Calculated properties

We ran revPBE on tetragonal Be3HgO4 [I-42m, No. 121] and found that its calculated band gap is 1.62 eV.
We ran PBE+D3 on Ga5AlP6 [Cm] (-1% uniaxial strain along [010]) and found that its calculated smallest direct gap is 1.689 eV.
When monoclinic Pb5CdTe6 [C2/m, No. 12] (+2% axial strain in the [100] direction) is calculated with PBEsol (remark: doubtful: the gap is so narrow that the bands may be inverted), the mean electron mass is 0.17 m_e.
When monoclinic Li2ScTaS4 [P2/m, No. 10] (+3% axial strain in the [010] direction) is calculated with PBEsol, the density of states within about 0.2 eV of the Fermi level is 0.372 states/eV per atom.
We ran PBE on cubic Ni3MgO4 [Pm-3n, No. 223] and found that its lowest optical phonon at the zone centre (negative if imaginary) is -195.7 cm⁻¹.
When wurtzite AlAs [P63mc] is calculated with PBE, the volume is 23.6 Å³/atom. Experiment gives AlAs (F-43m) a volume of 22.67 Å³/atom (diffraction).
We ran PET-MAD-S 1.6 (machine-learned potential) on SnPbSi [Cm] and found that its energy of formation is 0.28 eV/atom.
We ran PBEsol on Be3ZnSe4 [P-43m] and found that its mean electron mass is 0.41 m_e.
We ran PET-OMat-S (machine-learned potential) on TiO2 [Pnma] (remark: without LO-TO splitting) and found that its top optical phonon is 979 cm-1. In the lab, TiO2 (rutile, P42/mnm) shows a highest zone-centre phonon of 826 cm⁻¹ (single crystal, B2g mode).
When T′-Sm2CuO4 [I4/mmm] is calculated with MACE-MPA-0 (machine-learned potential), the energy of formation is -2.78 eV/atom.
We ran PET-MAD-S 1.6 (machine-learned potential) on monoclinic NaScAl4 [Pm, No. 6] and found that its energy of formation is -0.02 eV/atom.
We ran LDA on Pb5Zr3Ti2O15 [R3m] (+1.2% biaxial strain in the (0001) plane) (remark: doubtful) and found that its hole mass (harmonic mean over directions) is 1.849 m_e.
We ran PBE on cubic La2CoSnO6 [Fm-3m, No. 225] (at a pressure of 5 GPa) and found that its density of states within about 0.2 eV of the Fermi level is 0.166 states/eV per atom, its spin polarisation near the Fermi level is -3.27 % and its largest spin moment on one atom is 0.090 μB.
When tetragonal BST50 [P4/mmm, No. 123] is calculated with MS2 (remark: doubtful), the hole mass (harmonic mean over directions) is 1.177 m_e.
We ran PBEsol0 on trigonal Cu2AlGaO4 [P-3m1, No. 164] and found that its calculated band gap is 2.94 eV. As measured, CuAl0.5Ga0.5O2 (alloy, R-3m) has a band gap of 2.84 eV (optical absorption).
When cubic YFeS3 [Pm-3m, No. 221] is calculated with PBEsol (remark: doubtful), the net moment is 0.53 μB/atom.
When tetragonal Zr3Si [P42/n, No. 86] is calculated with BLYP, the density of states within about 0.4 eV of the Fermi level is 1.018 states/eV per atom.
When rhombohedral Ba2CuO2Br [R-3m, No. 166] is calculated with revTPSS (remark: doubtful: it includes the strain energy of another functional's geometry), the energy of formation is -2.00 eV/atom.
When GeSiO4 [I41md] (+1% biaxial strain in the (001) plane) is calculated with CHGNet 0.3.0 (machine-learned potential), the volume is 9.0 Å³/atom.
When CuPt-ordered InAlP2 (at a pressure of 0.5 GPa) is calculated with PBEsol, the lattice constant a is 4.001 Å, the lattice constant c is 19.62 Å, the density is 3.732 g/cm³, the mean distance to the nearest neighbour is 2.403 Å, the shortest distance from In to its first shell of neighbours is 2.495 Å and the longest distance from In to its first shell of neighbours is 2.541 Å.
We ran PBEsol on monoclinic PdAg [Pm, No. 6] and found that its density of states within about 0.2 eV of the Fermi level is 0.540 states/eV per atom.
When monoclinic In3Al2GaN3As3 [Cm, No. 8] is calculated with r²SCAN+rVV10, the density of states within about 0.4 eV of the Fermi level is 0.072 states/eV per atom.
We ran PET-OMat-S (machine-learned potential) on rhombohedral Ga2Al2SbAs3 [R3m, No. 160] (ε_biax = +3% in the (11-20) plane) and found that its volume is 26.4 Å³/atom.
When tetragonal Ba2ZrTiO6 [I4mm, No. 107] (lattice parameters set to Pb2ZrTiO6 values) is calculated with PBEsol, the calculated smallest direct gap is 2.428 eV.
We ran r²SCAN on NaFeGaF6 [P321] and found that its net moment is 0.45 μB/atom.
We ran PBE on cubic indium nitride ((001) biaxial strain, ε_∥ = -4.5%, ε_⊥ = 0) and found that its lowest optical phonon at the zone centre (negative if imaginary) is 488.6 cm⁻¹.
We ran PBEsol on orthorhombic Fe3CoNi8 [Pmmm, No. 47] and found that its net moment is 1.21 μB/atom.
When tellurium-I (uniaxial ε_[1-100] = +3%, ε_⊥ = 0) is calculated with PBE+D3(BJ), the mean distance to the nearest neighbour is 2.907 Å, the shortest distance from Te to its first shell of neighbours is 2.904 Å and the longest distance from Te to its first shell of neighbours is 2.914 Å.
When monoclinic W2S3Se [Cm, No. 8] is calculated with HSE06 (remark: doubtful: it includes the strain energy of another functional's geometry), the energy relative to the Pmn21 order is 6.026 meV/atom.
When tetragonal Al2PAs [P-4m2, No. 115] (+2% axial strain in the [110] direction) is calculated with PBEsol, the lattice constant a is 3.970 Å, the lattice constant c is 11.07 Å, the density is 3.045 g/cm³, the mean distance to the nearest neighbour is 2.412 Å, the shortest distance from P to its first shell of neighbours is 2.390 Å and the longest distance from P to its first shell of neighbours is 2.391 Å.
We ran MACE-MPA-0 (machine-learned potential) on monoclinic ZrHfGe2Si2 [C2, No. 5] and found that its shear modulus (Hill average) is 81.19 GPa, its Young's modulus (Hill average) is 200.7 GPa, its Poisson's ratio (Hill average) is 0.236, its longitudinal speed of sound in a polycrystal is 5.544 km/s, its transverse speed of sound in a polycrystal is 3.259 km/s and its elastic Debye temperature is 417.8 K.
We ran MACE-MPA-0 (machine-learned potential) on tetragonal Zr3HfO8 [P-4m2, No. 115] (ε_biax = +1.5% in the (001) plane) and found that its volume is 11.9 Å³/atom.